Simulation summary

We ran PBEsol on Zr2N (I41/amd) and found that its mass density is 6.80 g/cm³, its E_hull (compound itself excluded from the hull) is -30 meV atom⁻¹ and its total DOS at the Fermi energy is 0.41 per eV per atom. We ran r2SCAN on Co₂Ni₃Zn₂Ga₂Ge₂ (#71) and found that its mass density is 8.44 g/cm³, its E_hull (compound itself excluded from the hull) is 94 meV atom⁻¹, its E_coh per atom is 3.78 eV/atom and its total DOS at the Fermi energy is 0.27 per eV per atom. When MgZnO₂ (#123) is calculated with r2SCAN, the mass density is 5.30 g/cm³, the E_hull (compound itself excluded from the hull) is 47 meV atom⁻¹ and the E_coh per atom is 4.47 eV/atom. In the lab, P4O6 (P21/m) shows a density of 2.135 g/cm³ (294 K, dilatometry) and a cohesive energy of 4393.7 kJ/mol, or 4.5538 eV per atom (enthalpy of atomisation at 298 K). When P₄O₆ (#11) is calculated with r2SCAN+rVV10, the mass density is 2.24 g/cm³, the E_hull (compound itself excluded from the hull) is 209 meV atom⁻¹ and the E_coh per atom is 4.74 eV/atom. We ran r2SCAN on W₂CoSn (#129) and found that its mass density is 12.97 g/cm³, its E_hull (compound itself excluded from the hull) is 192 meV atom⁻¹, its E_coh per atom is 5.79 eV/atom and its total DOS at the Fermi energy is 0.42 per eV per atom. When W2Mn4Fe8Si4Bi5 (Cmmm) is calculated with r2SCAN, the mass density is 9.53 g/cm³, the E_coh per atom is 4.07 eV/atom and the total DOS at the Fermi energy is 0.481 per eV per atom. We ran r2SCAN+rVV10 on Bi₁₄SnTcAs₈S₁₂ (#156) and found that its mass density is 7.33 g/cm³, its E_hull (compound itself excluded from the hull) is 104 meV atom⁻¹ and its E_coh per atom is 3.17 eV/atom. When NH₄Mo₆S₁₂·3NH₃ (#6) is calculated with r2SCAN+rVV10, the mass density is 3.43 g/cm³, the E_hull (compound itself excluded from the hull) is 6 meV atom⁻¹, the E_coh per atom is 4.17 eV/atom and the total DOS at the Fermi energy is 0.16 per eV per atom. We ran r2SCAN on Ti₂BiO (#139) and found that its mass density is 6.57 g/cm³, its E_hull (compound itself excluded from the hull) is 229 meV atom⁻¹, its E_coh per atom is 4.92 eV/atom and its total DOS at the Fermi energy is 0.57 per eV per atom. We ran r2SCAN on HeLi₄Mg₂Zr₄As₂P₆ (#1) (non-spin-polarized) and found that its mass density is 3.06 g/cm³ and its E_coh per atom is 3.94 eV/atom. We ran r2SCAN+U+rVV10 on Co₃Mn₄O₁₄ (#5) and found that its mass density is 4.62 g/cm³ and its E_hull (compound itself excluded from the hull) is 143 meV atom⁻¹. When half-Heusler FeZrTe is calculated with r2SCAN+rVV10, the mass density is 8.29 g/cm³, the E_hull (compound itself excluded from the hull) is 246 meV atom⁻¹ and the E_coh per atom is 4.94 eV/atom. We ran PBEsol on Rh₂Pd₅Au₆Hg₂Cd₁₂ (#65) and found that its mass density is 12.91 g/cm³ and its total DOS at the Fermi energy is 0.36 per eV per atom. Experimentally, Sb2Te3 (R-3m) has a density of 6.52 g/cm³ (rhombohedral, 298 K). We ran r2SCAN+D4 on alpha-Sb₂Te₃ and found that its mass density is 6.28 g/cm³ and its E_hull (compound itself excluded from the hull) is -36 meV atom⁻¹. We ran r2SCAN on YCoSi (Pnma) and found that its mass density is 5.80 g/cm³, its E_hull (compound itself excluded from the hull) is 51 meV atom⁻¹, its E_coh per atom is 5.17 eV/atom and its total DOS at the Fermi energy is 0.70 per eV per atom. We ran r2SCAN+rVV10 on Rh₃PdIn₄ (#139) and found that its mass density is 11.01 g/cm³, its E_coh per atom is 4.60 eV/atom and its total DOS at the Fermi energy is 0.335 per eV per atom. We ran r2SCAN on Hg2CdZnS4 (Cm) and found that its mass density is 6.10 g/cm³ and its E_coh per atom is 2.45 eV/atom. Experimentally, TaCo3 (α, Cu3Au type, Pm-3m) has a density of 12.25 g/cm³ (X-ray density, metastable phase, X-ray diffraction). When TaCo₃ (#194) is calculated with r2SCAN, the mass density is 12.54 g/cm³, the E_hull (compound itself excluded from the hull) is 20 meV atom⁻¹, the E_coh per atom is 5.62 eV/atom and the total DOS at the Fermi energy is 0.78 per eV per atom. When Pt₉ZnAl₁₇ (#119) is calculated with r2SCAN, the mass density is 8.18 g/cm³, the E_hull (compound itself excluded from the hull) is 18 meV atom⁻¹, the E_coh per atom is 5.14 eV/atom and the total DOS at the Fermi energy is 0.41 per eV per atom. When KDySe₂ (#166) is calculated with r2SCAN+rVV10, the mass density is 5.26 g/cm³ and the E_hull (compound itself excluded from the hull) is -199 meV atom⁻¹. When Sc₃Ti₃N₅ (#12) is calculated with r2SCAN, the mass density is 4.64 g/cm³, the E_hull (compound itself excluded from the hull) is 30 meV atom⁻¹, the E_coh per atom is 6.47 eV/atom and the total DOS at the Fermi energy is 0.32 per eV per atom. When BN (F-43m) is measured, the density is 3.48 g/cm³ (cubic, zincblende, theoretical density) and the cohesive energy is 6.76 eV per atom (with the zero-point energy taken out). When c-BN is calculated with r2SCAN, the mass density is 3.50 g/cm³, the E_hull (compound itself excluded from the hull) is 73 meV atom⁻¹ and the E_coh per atom is 6.77 eV/atom. When Sr4Ru7Sb8 (Pmma) is calculated with r2SCAN, the mass density is 7.52 g/cm³, the E_hull (compound itself excluded from the hull) is 56 meV atom⁻¹, the E_coh per atom is 4.30 eV/atom and the total DOS at the Fermi energy is 0.33 per eV per atom. When Li₂BaMgTe₃ (#12) is calculated with r2SCAN, the mass density is 3.99 g/cm³, the E_hull (compound itself excluded from the hull) is 43 meV atom⁻¹ and the E_coh per atom is 3.34 eV/atom. We ran r2SCAN on Ti₂Si₂AsTe (#99) and found that its mass density is 5.74 g/cm³, its E_hull (compound itself excluded from the hull) is 52 meV atom⁻¹, its E_coh per atom is 4.62 eV/atom and its total DOS at the Fermi energy is 0.35 per eV per atom. When Pt₆B (#15) is calculated with r2SCAN, the mass density is 19.50 g/cm³, the E_hull (compound itself excluded from the hull) is 40 meV atom⁻¹, the E_coh per atom is 5.85 eV/atom and the total DOS at the Fermi energy is 0.96 per eV per atom. We ran r2SCAN+rVV10 on RbMgWN3 (Cmcm) and found that its mass density is 6.63 g/cm³, its E_hull (compound itself excluded from the hull) is 61 meV atom⁻¹ and its E_coh per atom is 5.04 eV/atom. We ran r2SCAN on Ti4SiC2 (Cmcm) and found that its mass density is 4.55 g/cm³, its E_hull (compound itself excluded from the hull) is 47 meV atom⁻¹, its E_coh per atom is 6.40 eV/atom and its total DOS at the Fermi energy is 0.43 per eV per atom. When Hf₃WC₄ (#65) is calculated with r2SCAN, the mass density is 13.49 g/cm³, the E_hull (compound itself excluded from the hull) is 63 meV atom⁻¹, the E_coh per atom is 7.98 eV/atom and the total DOS at the Fermi energy is 0.30 per eV per atom. When FeNi2Pt3 (Cmmm) is calculated with r2SCAN, the mass density is 15.69 g/cm³, the E_hull (compound itself excluded from the hull) is -7 meV atom⁻¹, the E_coh per atom is 5.40 eV/atom and the total DOS at the Fermi energy is 0.59 per eV per atom. When Cs₂Pt₃Ge₃ (#63) is calculated with r2SCAN, the mass density is 8.14 g/cm³, the E_hull (compound itself excluded from the hull) is 74 meV atom⁻¹, the E_coh per atom is 4.18 eV/atom and the total DOS at the Fermi energy is 0.29 per eV per atom. We ran r2SCAN+U on FeTi2VO6 (P1) and found that its mass density is 4.69 g/cm³ and its E_hull (compound itself excluded from the hull) is 23 meV atom⁻¹.